Calculated properties

crystal, space group, case, theory, remark, result, measured
LaAl4, Immm, "Hf substituting for La, 1 in 5", TM, -, density of states within about 0.4 eV of the Fermi level 0.504 states/eV per atom, -
Sn₃Rh₂, "P6₃/mmc, #194", "(112̄0) facet, 8.3 Å film", HSE12s, -, work function 4.5 eV, -
MgSr₈Ba₂, "C2/m, #12", -, HSEsol, -, density of states within about 0.4 eV of the Fermi level 1.169 states/eV per atom, -
Ga₈P₅As₃, "P3m1, #156", "neutral P-on-Ga antisite (site 3 of 8), 48-atom cell", DFT (r2SCAN), -, mean outward shift of the defect site's first shell of neighbours 0.070 Å; largest shift of a host atom 0.199 Å, -
TaSe₂, "R3̄m, #166", -, r²SCAN+D3(BJ), -, bulk modulus 42 GPa, TaSe2 (phase not stated): bulk modulus 44 GPa
InZnZr₂, "I4/mmm, #139", -, DFT-PBEsol, -, elastic constant C13 89.71 GPa; elastic constant C33 151.6 GPa; elastic constant C44 89.40 GPa; Poisson's ratio (Hill average) 0.319; longitudinal speed of sound in a polycrystal 4.651 km/s; transverse speed of sound in a polycrystal 2.399 km/s, -
Sn₃Ti₂Se₁₀, "P1̄, #2", "Bi on the Se site (site 2 of 5), 1 in 20", rVV10, doubtful: a label or description may not fit the structure that was computed, mean distance from the doped site to its 3 nearest neighbours 2.847 Å, -
NbW2MoB4, Amm2, "neutral B vacancy (site 3 of 3), 24-atom cell", DFT (r2SCAN), -, largest shift of a host atom 0.037 Å, -
GaIn₃P₄, "I2₁2₁2₁, #24", -, hybrid DFT (HSE06), -, theoretical widest gap near the Fermi level 1.707 eV; theoretical gap between filled and empty levels 1.707 eV, "In0.75Ga0.25P (P63mc): band gap 1.6 eV (nanostructure, 10 K, photoluminescence assigned to band-to-band emission)"
L21 SnPd₂Mn, -, "(1 1 0) facet, 6.7 Å film", hybrid DFT (HSE06), -, work function 4.5 eV, -
imiterite (HgAg₂S₂), "P2₁/c, #14", "(0 1 0) facet, 3.9 Å film", HSE12s, -, theoretical band gap 2.2 eV, -
Ga2Te5, I4/m, -, r²SCAN+D3(BJ), -, theoretical band gap 1.2 eV, "Ga2Te5 (I4/m): smallest direct gap 1.36 eV (film, optical absorption corrected for scattering)"